CaHfO2Te (I4mm, #107)
functional: PBE
V/N: 17.9 Å³ per atom

HfZrTi3MoN6 (Cm, #8)
functional: PBEsol
V/N: 10.2 Å³ per atom

B2NP (P3m1, #156)
functional: PET-OMat-S (machine-learned potential)
V/N: 8.8 Å³ per atom

sinoite (disilicon dinitride oxide)
functional: r2SCAN
V/N: 11.9 Å³ per atom
observed: volume 11.81 Å³/atom (diffraction)

In4Ga4As6SbP (Pm, #6)
functional: PBEsol
V/N: 25.8 Å³ per atom

zinc-blende Si0.5Ge0.5
functional: PBEsol
V/N: 21.4 Å³ per atom

TaRu3 (Pm-3m, #221)
functional: PBE
V/N: 14.8 Å³ per atom

BaPbAlTaO6 (F-43m, #216)
functional: revPBE
V/N: 12.9 Å³ per atom

In2Al2BAs5 (Cm, #8)
functional: LDA
V/N: 22.1 Å³ per atom

Be2Mg3O5 (Imm2, #44)
functional: MACE-MPA-0+D3(BJ) (machine-learned potential)
V/N: 9.6 Å³ per atom

Cs6Cu2SO (P-3m1)
functional: PBEsol
V/N: 45.6 Å³ per atom

GaAlNAs (P3m1, #156)
functional: PBEsol
V/N: 16.5 Å³ per atom